First-principles data

Compound; Symmetry; System; observed; Theory; Remark; Result
Bi4MgO12Zn; Pm, No. 6; +0.8% (001) biaxial strain; -; GGA-PBEsol; -; "a 5.387 angstrom; unit-cell edge length b 7.917 angstrom; unit-cell parameter c 5.693 angstrom; mass density 7.644 g/cm³; avg. NN distance rNN 2.090 angstrom; distance from bismuth to the closest atom in its first coordination shell 2.076 angstrom"
Ni3S2; R32; +1.2% biaxial strain in the (11-20) plane; unstrained Ni3S2 (R32): band gap 0 eV (a metal, no gap); GGA-PBE; -; theoretical band gap Eg 0.00 eV
NbTiS4; P-6m2; -; -; GFN1-xTB (tight binding); without LO-TO splitting; top zone-centre optical mode 343 cm-1
GePbSi6; P3m1, No. 156; -; -; GFN1-xTB (tight binding); -; average volume per atom 24.4 A^3/atom
AsHgK2; P6_3/mmc, No. 194; +2% (10-10) biaxial strain; -; GGA-PBEsol; -; "density of states within about 0.2 eV of the Fermi energy 0.663 states/eV per atom; E_strain 1.379 meV atom⁻¹; average in-plane stress (tensile positive) 0.413 GPa"
SnTe4V; -; atomically thin sheet; -; GGA-PBEsol; -; "avg. NN distance rNN 2.711 angstrom; vertical distance between the top and bottom atoms 3.472 angstrom; a 3.575 angstrom; unit-cell edge length b 7.211 angstrom; average nearest-neighbor distance at the 3-coordinate Te site 2.817 angstrom"
B1 PbS; -; -; band gap 0.41 eV (bulk); revPBE; -; theoretical band gap Eg 0.70 eV
AlAsBSb; P3m1, No. 156; -; -; PET-MAD-S 1.6 (machine-learned potential); -; E_form 0.26 eV/atom